DFT results

YGaF6 [Fm-3m], +2% biaxial strain in the (001) plane, other dimensions held by HSE06 => calculated smallest valence-to-conduction band gap at the same k-point 8.694 eV
Ba2InBiO6 [R-3] by WC => atomic volume 15.5 A^3/atom
CO2 (carbon dioxide) [P4_2/mnm], at 6 GPa by rVV10 => calculated E_gap 6.33 eV
AlSiTe [R-3m] by OFR2 => directional harmonic mean hole mass ⟨1/m_h*⟩⁻¹ 0.357 m_0
CaTlSeI [R3m] by LDA => atomic volume 31.0 A^3/atom
Zr2AlN3 [Immm] by AM05 => density of states within about 0.2 eV of the Fermi energy 0.252 states/eV per atom
MgGa2SnN4 [Pmm2] by LDA (remark: without LO-TO splitting) => maximum zone-center phonon frequency (no LO-TO splitting) 698 cm⁻¹
Mg2GaPN4 [Pmn2_1], +0.8% biaxial strain in the (001) plane by r2SCAN => longest N bond length in the first coordination shell 1.684 angstrom, strain along the (001) plane normal -0.466 %
In [I4/mmm], -1% uniaxial strain along [001] by BLYP => calculated E_gap 0.00 eV; vs measured: unstrained In (I4/mmm): band gap = 0 eV (a metal, no gap)
Co2AlSi [P4/mmm] by optB88-vdW => density of states within about 0.2 eV of the Fermi energy 0.370 states/eV per atom, average Fermi velocity 4.616 10⁵ m/s, spin polarization near the Fermi level 32.16 %, highest spin moment of any atom 0.599 μ_B
YAlC [Cmcm] by HSE06 (remark: without LO-TO splitting) => maximum zone-center phonon frequency (no LO-TO splitting) 611 cm⁻¹
BaRh2Sn [R-3m], +1.5% uniaxial strain along [0001] by r2SCAN+SOC => density of states within about 0.2 eV of the Fermi energy 0.695 states/eV per atom, average Fermi velocity 4.296 10⁵ m/s, strain-induced change in total energy 1.440 meV atom⁻¹, axial stress under uniaxial loading (tensile positive) 1.230 GPa
YFClI [R3m] by r2SCAN+D3(BJ) (remark: without LO-TO splitting) => maximum zone-center phonon frequency (no LO-TO splitting) 342 cm⁻¹
h-boron nitride [P6_3/mmc], at 4 GPa by r2SCAN+rVV10 => atomic volume 8.1 A^3/atom; vs measured: BN (P63/mmc) at ambient pressure: volume = 9.04 Å³/atom (diffraction)
Rb2YGaBr6 [R-3] by HSE06 => calculated E_gap 4.31 eV
PdSn2 [Pnnm] by PBEsol => atomic volume 22.1 A^3/atom; vs measured: PdSn2 (I41/acd): volume = 21.37 Å³/atom (diffraction)
LiLuSTe [P3m1] by LDA (VWN) => effective mass of electrons 0.70 m_0
In2SnS [I-42d], +0.75% uniaxial strain along [110] by PBEsol => wavenumber of the lowest-lying optical phonon at the Brillouin zone centre (negative if imaginary) 37.03 cm⁻¹
HfCl4 [I-42m] by HSE06+D3 => mass per unit volume 3.054 g/cc, ⟨d_NN⟩ 2.293 angstrom, unit-cell parameter a 5.642 angstrom, lattice parameter c 10.94 angstrom, mean distance between the hafnium site and the 4 closest atoms 2.293 angstrom; vs measured: HfCl4 (P2/c): density = 3.9 g/cm³
Y2PdTe [R-3m] by LDA => calculated E_gap 0.00 eV
Ti2Ru3In [P4/mmm] by r2SCAN+rVV10 => formation energy -0.62 eV per atom
MgB2C2 [Pnnm], at 20 GPa by MN12-L => calculated E_gap 1.34 eV
B4P2AsSb [Amm2], at 5 GPa by GFN1-xTB (tight binding) => atomic volume 12.9 A^3/atom
Cs2AlGaF8 [I4/mmm] by optB88-vdW => effective mass of electrons 0.60 m_0
SrSnWO6 [P312] by HSE06 => formation energy -2.26 eV per atom
Ti5Te [Cmmm], at 8 GPa by WC => density of states within about 0.2 eV of the Fermi energy 1.363 states/eV per atom
AgBTe2 [C2/m] by PET-MAD-S 1.6 (machine-learned potential) => VRH shear modulus G 17.40 GPa, aggregate Young's modulus Y (VRH) 44.84 GPa, ν (Hill average) 0.288, speed of sound (longitudinal, polycrystalline) 3.079 km/s, shear sound speed (polycrystalline) 1.679 km/s, Debye temperature from elastic constants 190.3 K
wurtzite BeTe [P63mc], at 2 GPa by r2SCAN (remark: without LO-TO splitting) => maximum zone-center phonon frequency (no LO-TO splitting) 522 cm⁻¹; vs measured: BeTe (F-43m): highest zone-centre phonon = 461 cm⁻¹ (film, Raman scattering)
Mo2SnN [R3m] by r2SCAN => mass per unit volume 9.097 g/cc, ⟨d_NN⟩ 2.312 angstrom, unit-cell parameter a 3.237 angstrom, lattice parameter c 19.59 angstrom, mean distance between the molybdenum site and the 3 closest atoms 2.118 angstrom
Ca4AsTe2Cl [I4/mmm] by vdW-DF => formation energy -1.84 eV per atom
InBiTe2 [R-3m] by HSE06 => formation energy -0.28 eV per atom
ZnInGaSe4 [I-4] by BEEF-vdW => wavenumber of the lowest-lying optical phonon at the Brillouin zone centre (negative if imaginary) 64.44 cm⁻¹